Computed values

HSE run on Ba1 Li2 Te2 (space group No. 164) finished: calculated energy gap = 2.87 eV
HSE run on Al2 Te4 Zn1 (space group No. 11) finished: calculated energy gap = 2.13 eV
r2SCAN+rVV10 run on Rb2Sn2O3 (space group R-3m) finished: calculated energy gap = 1.23 eV
r2SCAN+rVV10 run on Ag2 Mg1 O4 (space group No. 10) finished: calculated energy gap = 0.41 eV
HSE run on Cs1 F1 Hg1 S1 (space group No. 12) finished: calculated energy gap = 3.70 eV
HSE run on Li3 N4 P1 Zn2 (space group No. 121) finished: calculated energy gap = 3.98 eV
r²SCAN run on Ca2MgSi2O7 (space group P21/c) finished: calculated energy gap = 5.46 eV [experimental value: Ca2MgSi2O7 (P-421m): optical gap = 7.0 eV (roughly, between 10 K and room temperature, from the excitation spectra of Eu²⁺)]
HSE run on LiMg2AlS4 (space group Pmn21) finished: calculated energy gap = 4.95 eV
GGA-PBEsol run on Mo2 Nb1 O6 (space group No. 136) finished: calculated energy gap = 0.00 eV
HSE run on LiGaH4 (space group C2221) finished: calculated energy gap = 6.49 eV
r2SCAN+rVV10 run on S4 Si1 Tl4 (space group No. 9) finished: calculated energy gap = 2.11 eV [experimental value: S4 Si1 Tl4 (phase not stated): band gap = 2.2 eV]
HSE run on Ga4SeS3 (space group P3m1) finished: calculated energy gap = 2.21 eV
PBE0 run on Ba1 F6 Hf1 (space group No. 225) finished: calculated energy gap = 9.88 eV
r2SCAN+rVV10 run on Rb2 Te1 (space group No. 141) finished: calculated energy gap = 1.55 eV [experimental value: Rb2 Te1 (phase not stated): band gap = 3.3 eV]
DD-RSH-CAM with spin-orbit coupling run on Ba1 Ge1 Li2 Se4 (space group No. 121) finished: calculated energy gap = 2.89 eV [experimental value: band gap = 2.4 eV (tetragonal)]
HSE run on Ba1 Cd1 Mg1 P2 (space group No. 156) finished: calculated energy gap = 1.70 eV
r2SCANh run on α-LiMgP finished: calculated energy gap = 2.35 eV [experimental value: optical gap = 2.43 eV (taken as a direct gap, at an unstated temperature)]
r²SCAN run on Li2Mg5B4N8 (space group C2) finished: calculated energy gap = 2.89 eV
HSE run on In2 Ir1 Mg1 (space group No. 136) finished: calculated energy gap = 0.00 eV
r²SCAN run on Ag1 F3 (space group No. 178) finished: calculated energy gap = 0.49 eV
r2SCAN+rVV10 run on Ba3 Cu1 Ge5 (space group No. 157) finished: calculated energy gap = 0.00 eV
r2SCAN+U run on Ga2VO4(PO4) (space group C2) finished: calculated energy gap = 3.89 eV
r2SCAN+rVV10 run on Cr2 Ni3 S6 (space group No. 162) finished: calculated energy gap = 0.40 eV
r2SCAN+rVV10 run on Bi1 I1 O2 Sr1 (space group No. 63) finished: calculated energy gap = 3.24 eV
r2SCAN+rVV10 run on Cl2 Cs2 Hg1 (space group No. 129) finished: calculated energy gap = 0.74 eV
HSE run on NaMn4O8 (space group P42/m) finished: calculated energy gap = 2.49 eV
r²SCAN run on 2H-AuAlO2 (space group P63/mmc) finished: calculated energy gap = 1.01 eV
HSE run on TlBiS2 (space group R-3m) finished: calculated energy gap = 0.79 eV [experimental value: band gap = 0.4 eV]
r2SCAN+rVV10 run on TlLuSe2 (space group R-3m) finished: calculated energy gap = 1.07 eV
r2SCAN+U run on Lu1 Mg1 O6 V2 (space group No. 4) finished: calculated energy gap = 0.56 eV
r2SCAN+U run on VCl2 (space group Pmmn) finished: calculated energy gap = 2.90 eV
r²SCAN run on LiLaSiH (space group P4/nmm) finished: calculated energy gap = 0.00 eV